Calculated properties

Compound	Space group	Method	Theoretical VBM–CBM gap [eV]	experiment
tetragonal LiCuMgSiS4	I-4	HSE06 hybrid DFT	3.71	-
trigonal BaMg2Sb2	P-3m1	an optimally tuned hybrid with spin-orbit coupling	1.36	-
orthorhombic NaTh2P3	Immm	HSEsol	0.70	-
zircon LuVO4	-	HSE06 hybrid DFT	4.59	optical gap = 3.76 eV (at an unstated temperature, by optical absorption, on a single crystal)
cubic CaLaPd6B	F-43m	r2SCAN meta-GGA	0.00	-
monoclinic Co2GeAs3	P21	r2SCAN meta-GGA	0.00	-
monoclinic Na4P2Se6	C2/m	HSE06 hybrid DFT	2.73	-
monoclinic Li7Co(O2)8	C2/m	r2SCANh	0.00	-
orthorhombic MnPt	Pnma	r2SCAN meta-GGA	0.00	MnPt (P4/mmm): band gap = 0 eV (metallic, no gap)
triclinic Al2Ge5O13	P-1	G0W0 with spin-orbit coupling	5.37	-
monoclinic PbGe6O14	C2/m	HSE06 hybrid DFT	2.72	-
tetragonal Mn8Co13Sb8	I-4m2	r2SCAN meta-GGA	0.00	-
MgCr4Pd5Pt2	P4/mmm	HSE06 hybrid DFT	0.00	-
RbCdAs	P4/nmm	an optimally tuned hybrid with spin-orbit coupling	0.76	-
As6O4Se5	Pmn21	HSE06 hybrid DFT	2.56	-
SiPCl	R3m	HSE06 hybrid DFT	3.10	-
orthorhombic CsYZnTe3	Cmcm	HSE06+D3	1.98	-
hexagonal FeW7Se16	P-6m2	r2SCAN meta-GGA	0.00	-
hexagonal KCuSe	P63/mmc	HSE06 hybrid DFT	1.35	-
cubic Cu3Sn2Si3P6	I-43m	r2SCAN+rVV10	0.34	-
monoclinic Bi4Sc3InO16	P2	G0W0 with spin-orbit coupling	2.42	-
tetragonal Ca24PdSn3O30(O2)	P4mm	r2SCANh	3.35	-
trigonal CaGeSCl	P-3m1	HSE06 hybrid DFT	0.70	-
NbVC2	R-3m	r2SCAN meta-GGA	0.00	-
monoclinic C3AsN3F8	C2/c	an optimally tuned hybrid with spin-orbit coupling	9.24	-
hexagonal LiPb3SiSe4Cl3	P63	HSE06 hybrid DFT	3.10	-
tetragonal Ba3TiS5	I4/mcm	HSE06 hybrid DFT	2.25	-
CdSnF6	P42/n	TASK	6.45	-
trigonal Ag13In7Ga7IO28	P3	r2SCANh	1.50	-
tetragonal K5(CN2)2Br	I4/mmm	r2SCAN+rVV10	2.99	-
monoclinic Zn2Ge2AsP3	C2	HSE06 hybrid DFT	1.79	-
orthorhombic Be24Hf23Zr2Te24	Pmm2	HSE06 hybrid DFT	0.00	-